First-principles data

Formula & Space group & Case & Theory & Remark & Result & experiment \\
\hline
trigonal NbS₂ (niobium disulfide) & P3̄m1, No. 164 & biaxial ε∥ = +1%, (0001) plane & GFN1-xTB (tight binding) & - & near-Fermi-level density of states (DOS, window half-width ≈ 0.2 eV) 1.149 states/eV per atom; avg. Fermi velocity vF 1.968 10⁵ m/s; average in-plane stress (σxx + σyy)/2 (tensile > 0) 1.222 GPa & - \\
CaBe3O4 & P-62c & - & revPBE & - & ΔHf -2.59 eV/atom & - \\
Mo3ReS4Se4 & P-6m2 & +2% biaxial strain in the (0001) plane, other dimensions held & PBE+D3(BJ) & - & average distance from each atom to its closest neighbor 2.462 Å; shortest S–neighbor distance in the first coordination shell 2.392 Å; maximum distance from S to its first-shell neighbors 2.426 Å & - \\
trigonal ordered Mg₀.₅Zn₀.₅O & P3m1, No. 156 & biaxial ε∥ = -2%, (101̄0) plane & DFT (r2SCAN) & - & ε(0) 14.6 & - \\
monoclinic AuF₄K₂ & C2/m, No. 12 & starting from the P2/c structure & DFT-PBE & - & ΔHf -1.89 eV/atom & - \\
CoNiSi & P3m1 & - & rSCAN & - & near-Fermi-level density of states (DOS, window half-width ≈ 0.2 eV) 0.702 states/eV per atom & - \\
hexagonal AsCaIn & P6̄2m, No. 189 & fixed CaAgAs cell & DFT-PBE & - & computed band gap Eg 0.00 eV & - \\
anatase titanium dioxide & - & - & SevenNet-0+D3(BJ) (machine-learned potential) & without LO-TO splitting & maximum zone-center phonon frequency (no LO-TO splitting) 563 cm⁻¹ & highest zone-centre phonon = 639 cm⁻¹ (anatase, powder, Raman) \\